Compound	Symmetry	System	Method	Remark	Result	experiment
TlAgZn7Be7S16	Cm	-	r2SCANh	-	ΔE_f -0.9 eV per atom	-
Cu3HgTeI3	R3m	interstitial H	the study of a defect (r2SCAN, against HSE06's band edges)	-	ΔH_f of the defect at E_F = E_VBM + E_g/2 in its most favorable growth limit 1.51 eV	-
Mn2FeRh4Sb(103)	I41/amd	-	r2SCAN meta-GGA	-	surface energy 1.7 J m⁻²	-
Ag23RhSnSb7O32	C2	-	r2SCAN meta-GGA	-	atomic volume 14 Å³/atom	-
K4H(OH)3(11-20)	R3m	-	r2SCAN meta-GGA	-	surface energy 0.2 J m⁻²	-
Gd3Al4SiO11N	F222	-	r2SCAN meta-GGA	the magnetic order is undecided	maximum local magnetic moment 6.88 μ_B; μ_0M 0.00 T; FM stabilisation energy against the most favourable competing order -1 meV per magnetic atom	-
CoSn3	Cmmm	-	r2SCAN meta-GGA	-	ΔE_f 0.2 eV per atom	-
monoclinic HfO2	-	spin-unpolarized	r2SCAN meta-GGA	-	ΔE_f -3.8 eV per atom	HfO2 (monoclinic, P21/c): formation enthalpy -1144.7 kJ/mol (298 K)
MgCdBe2S4	Pc	P on S's site	the study of a defect (r2SCAN, against HSE06's band edges, with one trapped carrier's self-interaction removed)	-	ΔH_f of the defect at E_F = E_VBM + E_g/2 in its most favorable growth limit 1.01 eV	-
Na5In2Ga3O10	I-4	-	r2SCAN+rVV10	-	B_0 61 GPa	-
V13S25	P-3	-	HSE06 hybrid DFT	-	theoretical bandgap energy 0.9 eV	-
MgSnP2	I-42d	-	r2SCANh	-	net spin moment 0.0 μB/atom	-
Ta2WCu	P4/nmm	-	r2SCAN meta-GGA	-	net spin moment 0.0 μB/atom	-
NdNi4Si	Cmmm	-	r2SCAN meta-GGA	-	B_0 159 GPa	-
BiAsO3	P21/c	-	r2SCAN meta-GGA	-	atomic volume 17 Å³/atom	-
HgZnGa3As3Se2	Cc	-	r2SCAN meta-GGA	-	shear modulus 34 GPa; Young's modulus 86 GPa	-
Pb3Zr2TiO9	P3m1	-	r2SCAN meta-GGA	-	r2SCAN electronic dielectric constant 5.94	-
Y3In2	P4/mbm	-	r2SCAN meta-GGA	-	B_0 60 GPa	-
Mg8Ta3NbN12	P1	-	r2SCAN meta-GGA	-	B_0 176 GPa	-
BiIn2O3F3(101)	Pnma	another cut of the same face	r2SCAN+rVV10	may be polar	surface energy 1.4 J m⁻²	-
La4Bi2MgO4	I4/mmm	-	r2SCAN meta-GGA	-	ΔE_f -2.7 eV per atom	-
HgTiO3	R-3	-	HSE06 hybrid DFT	-	theoretical smallest direct band-gap energy E_g,dir 3.03 eV; ρ 8.01 g/cm3; formation energy ΔE_cp relative to the most competing phases 68 meV/atom	-
Cu2Cd2Zn2GeS7	Imm2	-	r2SCAN meta-GGA	-	B_0 71 GPa	-
MgTa2O6	P321	compare: structure	RPBE	-	DFT-RPBE band gap energy E_g 3.55 eV	MgTa2O6 (P42/mnm): optical gap 4.28 eV (at an unstated temperature, from the absorption edge in transmission, on a single crystal)
BaSi2B2O8(010)	Pnma	-	r2SCAN meta-GGA	-	surface energy 0.9 J m⁻²	-
Rb2UO2Cl4·2H2O	P-1	-	HSE06 hybrid DFT	-	theoretical bandgap energy 4.2 eV	-
Tl2CuAsO4	P21	-	DD-RSH-CAM with spin-orbit coupling	-	theoretical bandgap energy 3.8 eV	-
Mg7Sn9F48	R-3	-	r2SCAN meta-GGA	-	atomic volume 14 Å³/atom	-
ZrNi4Ge2	P42/mnm	(310) surface, no spin	DFT-LDA	-	surface energy 2.3 J m⁻²	-
Cd4SeS3	I4/mmm	-	a fit to the RPA's screening (on r2SCAN's bands)	-	range-separation parameter of the model dielectric function 1.30 Å⁻¹	-
HoRh2P2	I4/mmm	temperature: 1600	PET-OMat, by classical dynamics at 300 K	-	linear thermal expansion coefficient at room temperature from molecular dynamics with a universal interatomic potential 14.6 ×10⁻⁶ K⁻¹	-
Zn3Be8SiTe12	P1	-	r2SCANh	-	net spin moment 0.0 μB/atom	-